First-principles data

At the LAK level, SrPbSiGeO₆ in Pmmm, no. 47 ((001) biaxial strain, ε = +1.5%) shows a calculated band gap of 1.07 eV. At the PBE level, PbFe₂ZrO₆ in R3, no. 146 (+1% uniaxial deformation along [0001]) shows a net spin moment of 0.00 μ_B/atom. At the PBE level, CaLaScO₄ in I4mm, no. 107 shows a heat of formation of -3.23 eV per atom. According to PBE, gamma-TeO₂ ((001) biaxial strain, ε = +1.5%) has an average volume per atom of 17.2 Å3/atom. In experiments on unstrained TeO2 (P212121), the volume is 15.23 Å³/atom (diffraction).